DFT results

Compound & Symmetry & System & experimental value & Method & Remark & Volume [Å³/atom] \\
\hline
BaMo2O4 & Imma & - & - & DFT (r2SCAN) & - & 14.4 \\
AuGeAs$_{2}$ & C2/m & - & - & AM05 & - & 19.5 \\
inverse perovskite Sc$_{3}$InN & - & -3% strain applied along the [111] axis & unstrained Sc3InN (Pm-3m): volume = 17.60 Å³/atom (diffraction) & mBEEF & - & 17.6 \\
CO2 & Cc & - & CO2 (Pa-3): volume = 14.82 Å³/atom (150 K, diffraction) & DFT-PBEsol & - & 7.9 \\
Ta3Pb & Cmmm & - & - & DFT (r2SCAN) & doubtful & 19.0 \\
InGa$_{3}$SbAs$_{3}$ & Amm2 & - & - & DFT (r2SCAN) & - & 25.6 \\
SnSi3 & Imm2 & - & - & GFN1-xTB (tight binding) & - & 24.1 \\
Ga4NP2Sb & P3m1 & -1% uniaxial strain along [1-100] & - & hybrid DFT (HSE06) & - & 19.8 \\
Cs3RbS2 & P-4m2 & - & - & DFT-PBEsol & - & 41.6 \\
CaSiTeO6 & P-6c2 & - & - & MACE-MPA-0 (machine-learned potential) & - & 12.4 \\
Hf$_{3}$STe$_{3}$Se$_{2}$ & P1 & - & - & HSE06+D3(BJ) & - & 26.0 \\
Pd$_{4}$Ga & Cmmm & - & - & r2SCAN+rVV10 & - & 15.6 \\
TaAu$_{4}$ & I4/m & - & - & WC & - & 17.0 \\
tetragonal LaVO$_{4}$ & - & at 1.5 GPa & LaVO4 (P21/c) at ambient pressure: volume = 13.91 Å³/atom (diffraction) & DFT (LDA) & - & 14.4 \\
SrAg2SiS3Se & P1 & - & - & DFT-PBEsol & - & 21.9 \\
Ti$_{3}$TaIn$_{2}$ & P-3m1 & - & - & optPBE-vdW & - & 18.6 \\
Ag$_{2}$Te$_{2}$S & C2/m & - & - & N12 & - & 26.7 \\
InGa$_{3}$BSb$_{5}$ & R3m & - & - & PET-OMat-S (machine-learned potential) & - & 28.8 \\
tetragonal PtS & - & -1% strain applied along the [100] axis & unstrained PtS (P42/mmc): volume = 18.36 Å³/atom (diffraction) & GFN1-xTB (tight binding) & - & 18.6 \\
K$_{2}$InBiIBr$_{5}$ & P1 & - & - & PET-OMat-S (machine-learned potential) & - & 41.9 \\
Ba$_{2}$IrZnN & P4/mmm & - & - & DFT-PBEsol & - & 24.4 \\
D019 MoCo3 & P63/mmc & - & volume = 11.69 Å³/atom (diffraction) & r2SCAN+rVV10 & - & 11.2 \\
Pb$_{4}$SiGe$_{3}$ & P3m1 & (10-10) biaxial strain, ε = -0.75% & - & SevenNet-0 (machine-learned potential) & - & 33.7 \\
Fe$_{2}$Ga$_{2}$S$_{5}$ & P-3m1 & - & - & r2SCAN+rVV10 & not the ground state & 19.0 \\
ZrTiVN$_{3}$ & P312 & - & - & PET-OMat-S (machine-learned potential) & - & 10.5 \\
CdHg$_{3}$ZnTe$_{5}$ & R3m & - & - & optB88-vdW & - & 35.2 \\
SnSiGe2 & R3m & - & - & DFT-PBEsol & - & 24.7 \\
tetragonal Pt$_{2}$Si & - & -1% strain applied along the [001] axis & unstrained Pt2Si (I4/mmm): volume = 15.49 Å³/atom (diffraction) & r2SCAN+SOC & - & 15.4 \\
B$_{6}$P$_{2}$AsSb$_{3}$ & P3m1 & (10-10) biaxial strain, ε = -1.6% & - & DFT (LDA) & - & 14.4 \\
CuAg$_{3}$Br$_{4}$ & P-43m & - & - & GFN1-xTB (tight binding) & - & 29.6 \\
MoPd$_{8}$ & I4/mmm & - & - & PET-OMat-S (machine-learned potential) & - & 15.2 \\
barium gold nitride (Ba2AuN) & R-3m & - & - & hybrid DFT (HSE06) & - & 28.5 \\